Computed values

HSE predicts that tetragonal AcOCl (P4/nmm) has a computed least direct gap of 5.75 eV.
r2SCAN+U gives rhombohedral AlCoO3 (R32) an energy above competing phases of 37 meV/atom.
r2SCAN+rVV10 gives tetragonal EuICl (P4/nmm) a volume of 30.1 Å³ per atom.
r2SCAN+rVV10 predicts that SrSnF4 (P4/nmm) has a magnetic moment of 0.00 μB per atom.
the RPA on formation and cohesion (on PBEsol's orbitals) gives orthorhombic AlNaF4 (Cmcm) a formation energy by the RPA of -3.53 eV per atom and a cohesive energy by the RPA of 4.63 eV per atom.
Measurements on TaCuS3 (Pnma) find an optical gap of 1.0 eV (roughly, at an unstated temperature, by diffuse reflectance, on a powder). r²SCAN gives orthorhombic TaCuS3 (Pnma) (treated as non-magnetic) a computed band gap of 0.61 eV.
r2SCANh gives CaTiN2 (Pmmn) a formation energy of -1.66 eV per atom.
GGA-PBE gives tetragonal MgEu2 (I4/mcm) a largest atomic moment of 7.03 μB, a magnetisation of 1.58 T, a size of the spin polarisation at Fermi level of 57 % and a lead of parallel spins over the best other order of 4 meV per magnetic atom.
r2SCAN+D4 gives LiAsTeS (Cm) a density of 4.27 g/cm³ and an energy above competing phases of 56 meV/atom.
r2SCAN+rVV10 predicts that tetragonal HfSiS (P4/nmm) has a density of 8.01 g/cm³, an energy above competing phases of -104 meV/atom, a cohesive energy of 6.16 eV/atom and a states at Fermi level of 0.12 per eV per atom.
HSE06+D3 gives (C4H8O2)(Cl2) (C2/m) a computed least direct gap of 3.89 eV and a density of 1.58 g/cm³.
Measurements on CrNa2F4 (P21/c) find a volume of 12.92 Å³/atom (diffraction). r2SCAN+U predicts that monoclinic CrNa2F4 (P2_1/c) has a volume of 12.6 Å³ per atom.